First-principles data

In₂GaPSb₂ in P3m1 by r²SCAN → volume per atom 29.9 A^3/atom
silver mercury gallium sulfide (AgHg₂GaS₄) in I-42m by BLYP → volume per atom 26.3 A^3/atom
Ru-Ti-Al compound RuTiAl in I4mm by HSE → volume per atom 14.5 A^3/atom
hafnium vanadium indium carbide (HfVInC) in P-3m1 by PET-OMAD-S (machine-learned potential) → volume per atom 15.1 A^3/atom
Rb2Ag2SeTe in P-6m2, -1% biaxial strain in the (10-10) plane by ωB97X → volume per atom 32.5 A^3/atom
manganese hafnium fluoride (MnHfF₆) in P-1 by PET-OMat-S (machine-learned potential) → volume per atom 17.8 A^3/atom
B2 IrAl in Pm-3m, -1.5% uniaxial strain along [001] by r²SCAN-L → volume per atom 13.5 A^3/atom
Mg-Ni-Au compound Mg₂NiAu₃ in R-3m by HSE → volume per atom 17.6 A^3/atom
Ta-Pd compound TaPd₂ in I4/mmm by r²SCAN → volume per atom 15.8 A^3/atom [experiment: TaPd2 (Immm): volume 15.36 Å³/atom (diffraction)]
SrMoF6 in C2/m, -0.75% biaxial strain in the (100) plane by GGA-PBEsol → volume per atom 14.5 A^3/atom
rubidium lithium cadmium fluoride (RbLiCdF₆) in P312 by vdW-DF-C09 → volume per atom 16.7 A^3/atom
halite (common salt) by DFT-LDA → volume per atom 20.4 A^3/atom [experiment: volume 21.99 Å³/atom (293 K, diffraction)]
Ba3OSe2 in P-3m1 by GGA-PBEsol → volume per atom 29.7 A^3/atom
ScAl₂CNO in R-3m by HISS → volume per atom 11.0 A^3/atom
In₅AlSb₃As₃ in P3m1 by HSE → volume per atom 30.7 A^3/atom
Pt-Mn compound PtMn in R-3m by SCAN+rVV10 (remark: not the ground state; doubtful) → volume per atom 12.7 A^3/atom [experiment: PtMn (P4/mmm): volume 14.66 Å³/atom (diffraction)]
chromatite (calcium chromate(VI)) by PET-OMAD-S (machine-learned potential) → volume per atom 13.5 A^3/atom [experiment: volume 13.89 Å³/atom (diffraction)]
lithium iridium sulfide (LiIrS₂) in R-3m by GGA-PBEsol → volume per atom 15.8 A^3/atom
Sc₃As₂S in P-3m1, +3.6% biaxial strain in the (0001) plane by HSE12 → volume per atom 20.3 A^3/atom
La-In compound La₃In₂ in Immm, -3.6% biaxial strain in the (010) plane by HSE → volume per atom 30.9 A^3/atom
Pb2Zn3S2Se3 in R3m by r²SCAN → volume per atom 26.6 A^3/atom
aluminum bismuth selenide (AlBiSe) in P2₁/m by DFT-LDA → volume per atom 27.9 A^3/atom
zinc silver chloride (ZnAgCl₃) in P-31m by SevenNet-0 (machine-learned potential) → volume per atom 24.5 A^3/atom
lanthanum oxysulphide (La₂O₂S) in Pnnm by DFT-LDA → volume per atom 18.9 A^3/atom [experiment: La2O2S (P-3m1): volume 19.70 Å³/atom (diffraction)]
rubidium tantalum fluoride (RbTaF₃) in Pm-3m, -2.25% biaxial strain in the (001) plane by DFT-LDA → volume per atom 14.7 A^3/atom
In₂Al₂AsSb₃ in P3m1 by optB88-vdW → volume per atom 31.8 A^3/atom
SrTaF7 in P21/m by SevenNet-0+D3(BJ) (machine-learned potential) → volume per atom 13.5 A^3/atom
Zr2Si in P63/mmc by vdW-DF3-opt2 → volume per atom 18.8 A^3/atom [experiment: Zr2Si (I4/mcm): volume 19.29 Å³/atom (diffraction)]
Pt₃S₂SeOTe₂ in Cm by r²SCAN (remark: doubtful: it relaxed to a cell whose proportions differ from the given one's by over 8%) → volume per atom 21.8 A^3/atom
Cr-Ni-Pd compound CrNi₂Pd in P4/mmm by BEEF-vdW → volume per atom 12.7 A^3/atom
Ag2SnF6 in P-31m by GGA-PBEsol → volume per atom 15.3 A^3/atom
WSiGe in P3212 by LAK → volume per atom 14.4 A^3/atom